{"compound": "Ba2SnZrO6 (barium tin zirconium oxide)", "space_group": "P4/mmm", "method": "PBEsol", "C33 [GPa]": 305.0, "C44 [GPa]": 91.02}
{"compound": "ordered In0.75Ga0.25Se", "space_group": "P3m1", "method": "PBE+D3(BJ)", "C33 [GPa]": 34.56, "C44 [GPa]": 10.07}
{"compound": "ST12 germanium", "experiment": "Ge (Fd-3m): Poisson's ratio 0.207 (isotropic average of measured elastic constants), longitudinal speed of sound 5.41 km/s, transverse speed of sound 3.1 km/s (293 K); Ge (diamond, Fd-3m): Knoop hardness 780 kgf/mm² (300 K)", "method": "PBE", "C33 [GPa]": 73.00, "C44 [GPa]": 43.41, "isotropic Poisson ratio (VRH)": 0.181, "Vickers hardness H_V from an empirical formula [GPa]": 6.325, "isotropic aggregate V_P [km s⁻¹]": 4.383, "transverse sound velocity v_t of the polycrystalline aggregate [km s⁻¹]": 2.736}
{"compound": "ordered CdS0.75Se0.25", "space_group": "P3m1", "method": "PBEsol", "C33 [GPa]": 92.55, "C44 [GPa]": 14.41, "isotropic Poisson ratio (VRH)": 0.369, "isotropic aggregate V_P [km s⁻¹]": 3.994, "transverse sound velocity v_t of the polycrystalline aggregate [km s⁻¹]": 1.821, "Debye characteristic temperature from elastic data [K]": 207.6}
{"compound": "Al3PAsSb", "space_group": "P3m1", "method": "PBEsol", "C33 [GPa]": 135.0, "C44 [GPa]": 31.43, "hole effective mass m_h* harmonically averaged over directions [m_e]": 0.245}
{"compound": "geikielite (MgTiO3)", "space_group": "R-3", "experiment": "longitudinal speed of sound 8.38 km/s (ilmenite structure, polycrystal), transverse speed of sound 4.49 km/s (ilmenite structure, polycrystal), Debye temperature 687 K (from elastic constants, from the density and sound velocities measured by Liebermann)", "method": "LDA", "C33 [GPa]": 285.3, "C44 [GPa]": 88.07, "isotropic Poisson ratio (VRH)": 0.283, "isotropic aggregate V_P [km s⁻¹]": 8.817, "transverse sound velocity v_t of the polycrystalline aggregate [km s⁻¹]": 4.848, "Debye characteristic temperature from elastic data [K]": 749.9}
{"compound": "ScCu2AlO4 (scandium copper aluminum oxide)", "space_group": "P-3m1", "method": "PBEsol", "C33 [GPa]": 476.8, "C44 [GPa]": 25.92, "isotropic Poisson ratio (VRH)": 0.342, "isotropic aggregate V_P [km s⁻¹]": 6.969, "transverse sound velocity v_t of the polycrystalline aggregate [km s⁻¹]": 3.415, "Debye characteristic temperature from elastic data [K]": 509.2}
{"compound": "Sc2PCl3", "space_group": "P4/mmm", "system": "lattice fixed to that of Sc2PBr3", "method": "PBE", "C33 [GPa]": 97.48, "C44 [GPa]": 17.18, "isotropic Poisson ratio (VRH)": 0.193, "isotropic aggregate V_P [km s⁻¹]": 5.476, "transverse sound velocity v_t of the polycrystalline aggregate [km s⁻¹]": 3.378, "Debye characteristic temperature from elastic data [K]": 376.1}